DFT results

Formula; Space group; Case; Theory; Remark; Result; experiment
HfZr3O8; P-4m2; +2.4% uniaxial strain along [110]; DFT (PBE); doubtful; hole mass (harmonic mean over directions) 1.523 m_e; -
YScAlN3; C2/m; -; DFT (PBE); -; hole mass (harmonic mean over directions) 0.424 m_e; -
trigonal ordered ZnS0.5Se0.5; P3m1, #156; +0.8% isotropic strain within the (0001) plane; DFT (LDA); -; hole mass (harmonic mean over directions) 0.330 m_e; -
tetragonal Nb2SrLi2O7; I4/mmm, #139; -; DFT (LDA); -; hole mass (harmonic mean over directions) 1.642 m_e; -
CaCN2; R-3m; -; DFT (LDA); -; hole mass (harmonic mean over directions) 0.744 m_e; -
orthorhombic TiHfSrPbO6; Pmm2, #25; -; DFT (PBEsol); -; hole mass (harmonic mean over directions) 0.539 m_e; -
monoclinic zirconium germanate (ZrGeO4); P2/c, #13; -; DFT (PBEsol); doubtful; hole mass (harmonic mean over directions) 2.540 m_e; -
BaPbSn2O6; P4/mmm; -; DFT (PBEsol); doubtful; hole mass (harmonic mean over directions) 1.545 m_e; -
MgPb2S2Se; Imm2; -; PBE+D3(BJ); -; hole mass (harmonic mean over directions) 0.255 m_e; -
rhombohedral InSc2Y2N5; R3m, #160; -; DFT (PBEsol); -; hole mass (harmonic mean over directions) 0.414 m_e; -
O3-type sodium chromium disulfide; R-3m, #166; -; DFT (PBE); -; "hole mass (harmonic mean over directions) 2.238 m_e; largest spin moment on one atom 2.760 μB"; ordered moment = 3 μB (O3-type layered, rhombohedral, for Cr, quoted experimental value)
In5P2As3; Imm2; -; DFT (r2SCAN); -; hole mass (harmonic mean over directions) 0.085 m_e; -
rhombohedral InGa6N7; R-3m, #166; at 6 gigapascals; BLYP; doubtful; hole mass (harmonic mean over directions) 0.599 m_e; -
In3Sc2N5; R-3m; -; DFT (PBE); -; hole mass (harmonic mean over directions) 0.422 m_e; -
trigonal ordered Cd0.875Zn0.125Se; P3m1, #156; -; DFT (PBE); -; hole mass (harmonic mean over directions) 0.179 m_e; -
cubic aluminium fluoride (AlF3); Pm-3m, #221; -; DFT (PBEsol); doubtful; hole mass (harmonic mean over directions) 2.231 m_e; -